Calculated properties

Formula	Space group	Case	Theory	Remark	Calculated band gap [eV]	measured
HfZr2SiO8	I-42m, tetragonal	pressure: 5 GPa	DFT (r2SCAN)	-	4.6	-
intermetallic Ti4PtZn	Cmmm, orthorhombic	same cell size and shape as Hf4PtZn	hybrid DFT (HSE06)	-	0.0	-
magnesium cadmium selenide (MgCd2Se3)	Cmc21, orthorhombic	under biaxial strain of +1% in the (001) plane	DFT (r2SCAN)	-	1.8	-
CsMg4P2As	P4/mmm, tetragonal	-	B3LYP	-	2.5	-
Ge3S2Te	P-3m1	-	WC	doubtful: the gap is so narrow that the bands may be crossed or inverted	0.1	-
rhombohedral LaGaO3	R-3c, rhombohedral	pressure: 15 GPa	MGGAC	-	5.2	LaGaO3 (orthorhombic perovskite, Pnma) at ambient pressure: band gap = 4.4 eV
BaSrCa2Au4Ag4	C2/m, monoclinic	-	r2SCAN+D4	-	0.0	-
YHBrI	P63mc, hexagonal	-	HSE06+D3	-	4.1	-
platinum arsenide (Pt2As)	I4/mmm, tetragonal	-	HSEsol	-	0.0	-
Ga2GeS	I-42d, tetragonal	pressure: 4 GPa	hybrid DFT (HSE06)	-	1.9	-
intermetallic Nb4Pt	Fmmm, orthorhombic	same cell size and shape as Nb4Ni	hybrid DFT (HSE06)	-	0.0	-
Cu2In2STe2Se	P1, triclinic	-	SCAN	-	0.2	-
indium aluminum arsenide (In3Al2As5)	R3m, rhombohedral	-	r2SCANh	-	1.2	-
intermetallic Au5Cu	P4/mmm, tetragonal	-	r2SCAN+SOC	-	0.0	-
Ba3PtO4	I4/mmm	-	hybrid DFT (HSE06)	-	3.0	-
Ti6Ga2BC	C2/m, monoclinic	-	hybrid DFT (HSE06)	-	0.0	-
Li8Al	I4/mmm	on the lattice of Ag8Al	HSE03	-	0.0	-
intermetallic In2Sc2Ni	Fmmm, orthorhombic	-	TM	-	0.0	-
Fr2RbBiH2F4	I4/mmm, tetragonal	-	DFT-PBEsol	-	2.0	-
intermetallic LaRh2Pt3	Cmmm, orthorhombic	-	r2SCAN-L	-	0.0	-
AlGa3Sb2Bi2	Fmm2, orthorhombic	-	MS0	-	0.0	-
magnesium calcium oxide (MgCaO2)	R-3m, rhombohedral	under biaxial strain of -2.4% in the (0001) plane	EV93	-	4.7	-
calcium tantalum oxide (CaTaO3)	R3c, rhombohedral	-	hybrid DFT (HSE06)	-	0.0	-
TiIr	Pnma	-	r2SCAN+rVV10	-	0.0	TiIr (phase not stated): band gap = 0 eV (a metal, no gap)
Al5As4Sb	I-4m2, tetragonal	-1% [001] uniaxial strain	DD-RSH-CAM	-	1.8	-
Cu2NiGeS4	I-4	-	DFT-PBEsol	-	0.0	Cu2NiGeS4 (I-4): band gap = 1.8 eV (film)
Mg6BeSe3Te4	R3m, rhombohedral	-	hybrid DFT (HSE06)	-	2.7	-
SbPO4	Cmcm	-	B1WC	-	5.0	-
RhCu4	I4/m	-	DFT (r2SCAN)	-	0.0	-
intermetallic Sr5Ga	P4/mmm, tetragonal	same cell size and shape as Ca5Ga	hybrid DFT (HSE06)	-	0.0	-
rubidium barium tantalum oxide (RbBa2TaO5)	Immm, orthorhombic	same cell size and shape as RbSr2TaO5	optB88-vdW	-	3.4	-
Y4RuCo	I422	-	hybrid DFT (HSE06)	-	0.0	-